First-principles data

| formula | space group | functional | volume [Å^3/atom] | observed |
|---|---|---|---|---|
| potassium tetraselenoantimonate | #217 | r2SCAN+rVV10 | 31.1 | K3SbSe4 (R3c): volume = 31.74 Å³/atom (diffraction) |